Computed values

Task: estimate the PBEsol result for BaCaCo2O8 (C2).
Answer: volume 13.4 Å³/atom

Q: What does SCAN give for CsAsH (C2/m)?
A: The mean electron mass is 0.46 m_e.

Measurements on unstrained La2NiO4 (P42/ncm) find an ordered moment of 1.7 μB (for Ni, roughly).
Q: What does r2SCAN give for La2NiO4 (I4/mmm) (+3% uniaxial strain along [001]) (remark: not the ground state)?
A: The density of states within about 0.2 eV of the Fermi level is 0.106 states/eV per atom, the spin polarisation near the Fermi level is -36.88 %, the largest spin moment on one atom is 1.645 μB and the uniaxial stress, positive in tension is 6.029 GPa.

Q: What does HSE06+D3(BJ) give for SiSb (R3m)?
A: The volume is 26.1 Å³/atom.

Task: estimate the r²SCAN+D3(BJ) result for AsSe2 (C2/m) (at 4 GPa).
Answer: volume 22.6 Å³/atom

Q: What does PBEsol give for BaPbHgO2Br2 (Cm) (remark: doubtful)?
A: The hole mass (harmonic mean over directions) is 2.918 m_e.

Task: estimate the LAK result for AlB4N5 (I-4m2) (-1% biaxial strain in the (100) plane).
Answer: volume 6.7 Å³/atom

Q: What does r²SCAN+rVV10 give for Ta11NbCr4 (Pm-3m) (+2% uniaxial strain along [111])?
A: The density of states within about 0.4 eV of the Fermi level is 1.189 states/eV per atom.

Q: What does optB88-vdW+SOC give for CeNiMg3Al (Cmcm)?
A: The density of states within about 0.4 eV of the Fermi level is 1.695 states/eV per atom, the largest spin moment on one atom is 0.608 μB and the largest orbital moment on one atom, in size is 0.574 μB.

Task: estimate the PET-OMat-S (machine-learned potential) result for wurtzite CdO (P63mc) (-1% uniaxial strain along [11-20]).
Answer: lowest optical phonon at the zone centre (negative if imaginary) 65.20 cm⁻¹

Q: What does SCAN give for BaScAl2O6 (R-3) (remark: doubtful: it includes the strain energy of another functional's geometry)?
A: The energy of formation is -3.15 eV/atom.

Q: What does rev-vdW-DF2 give for SnBr2 (P-3m1)?
A: The energy relative to the Pnma structure is 26.34 meV/atom.